Al2CuInO5 (space group P3m1, no. 156) (cell parameters taken from Sc2CuInO5) was studied in rev-vdW-DF2, where its net magnetization equals 0.01 Bohr magnetons per atom.
Se2V (space group P-3m1, no. 164) (ferromagnetic (10-10) sheets with alternating magnetization) was studied in HSE06+D3(BJ) (remark: doubtful), where its net magnetization equals 0.00 Bohr magnetons per atom.
Within r²SCAN, BHf2Mn6 (space group Fm-3m, no. 225) is found to have a net magnetization of 1.67 Bohr magnetons per atom.
Hf2O5Ti (space group Cmc21, no. 36) (under 6 GPa pressure) was studied in HSE, where its net magnetization equals 0.25 Bohr magnetons per atom.
Co3FeNi (space group P21/m, no. 11) (cell parameters taken from FeCo3Pt) was studied in GGA-PBEsol, where its net magnetization equals 1.67 Bohr magnetons per atom.
Within WC, FeNi (space group Pm-3m, no. 221) is found to have a net magnetization of 1.73 Bohr magnetons per atom. When Fe0.5Ni0.5 (alloy, Fm-3m) is measured, the saturation moment per atom is 1.69 μB (experimental value quoted from Swartzendruber et al.).
Al2Fe3Ti (space group P4/mmm, no. 123) (-3.6% equibiaxial strain in (001), other strain components zero) was studied in MS2, where its net magnetization equals 0.21 Bohr magnetons per atom.
rhombohedral O3V2 (+3% [11-20] uniaxial strain, lateral dimensions fixed) was studied in r²SCAN, where its net magnetization equals 0.80 Bohr magnetons per atom.
Pt2S6V (space group P-3m1, no. 164) (under 2 GPa pressure) was studied in HSE12s, where its net magnetization equals 0.12 Bohr magnetons per atom.
NiO6Sr2W (space group I4/m, no. 87) (+2% [001] uniaxial strain, lateral dimensions fixed) was studied in mBJ, where its net magnetization equals 0.20 Bohr magnetons per atom.
CoFe4Mn2Pd (space group I4/mmm, no. 139) was studied in r²SCAN, where its net magnetization equals 2.39 Bohr magnetons per atom.
Within WC, Ti2FeF9 (space group P-3m1) is found to have a net magnetization of 0.25 Bohr magnetons per atom.
Within DFT-LDA, MoNi2Rh (space group P4/mmm, no. 123) is found to have a net magnetization of 0.00 Bohr magnetons per atom.
Within r2SCAN-L, FePd8Pt3 (space group P2/m, no. 10) is found to have a net magnetization of 0.51 Bohr magnetons per atom.
Within MS1, FeS (space group P-6m2, no. 187) (remark: not the ground state) is found to have a net magnetization of 1.89 Bohr magnetons per atom.
Within GGA-PBEsol, CrMo5N6 (space group C2/m, no. 12) (cell parameters taken from Hf5CrN6) is found to have a net magnetization of 0.25 Bohr magnetons per atom.
Within DFT-LDA, CuMoO4 (space group C2/c, no. 15) is found to have a net magnetization of 0.05 Bohr magnetons per atom.
Mn5Ti4W (space group P4/mmm, no. 123) was studied in WC, where its net magnetization equals 0.16 Bohr magnetons per atom.
CaGaIrO6Sr (space group Cm, no. 8) (+2% [001] uniaxial strain) was studied in GGA-PBEsol, where its net magnetization equals 0.17 Bohr magnetons per atom.
C2Cr3N4W3 (space group P3m1, no. 156) was studied in MS-B86bl, where its net magnetization equals 0.62 Bohr magnetons per atom.
Within GGA-PBEsol, Co7Pd2 (space group P-62m) is found to have a net magnetization of 1.39 Bohr magnetons per atom.
UCu2P2O10 (space group C2/m) (+2% biaxial strain in the (010) plane) was studied in HSE03, where its net magnetization equals 0.00 Bohr magnetons per atom.
Within GGA-PBEsol, FeO6RuSb2 (space group Cm, no. 8) is found to have a net magnetization of 0.45 Bohr magnetons per atom.
Co2Ni3Pt2 (space group C2/m, no. 12) (+0.8% [010] uniaxial strain) was studied in r²SCAN, where its net magnetization equals 1.00 Bohr magnetons per atom.
NiO8V3 (space group Cm, no. 8) was studied in HSE, where its net magnetization equals 0.25 Bohr magnetons per atom.
CoGa2SSe3 (space group P1, no. 1) was studied in GGA-PBEsol (remark: not the ground state), where its net magnetization equals 0.43 Bohr magnetons per atom.
Within HSE, CuNa6S4 (space group P63mc, no. 186) is found to have a net magnetization of 0.09 Bohr magnetons per atom.
HgMgMn2Te4 (space group R3m, no. 160) was studied in HLE17 (remark: not the ground state), where its net magnetization equals 1.25 Bohr magnetons per atom.
Within GGA-PBEsol, Cu2GaMn (space group F-43m, no. 216) is found to have a net magnetization of 0.82 Bohr magnetons per atom.
Within rev-vdW-DF2, ZrV3S5Te3 (space group P3m1) (remark: doubtful) is found to have a net magnetization of 0.03 Bohr magnetons per atom.
Within GGA-PBEsol, LaMnRh2Y (space group Pmmn, no. 59) is found to have a net magnetization of 0.72 Bohr magnetons per atom.
EuNi4Sb2 (space group P42/mnm, no. 136) was studied in HSE12s, where its net magnetization equals 1.40 Bohr magnetons per atom.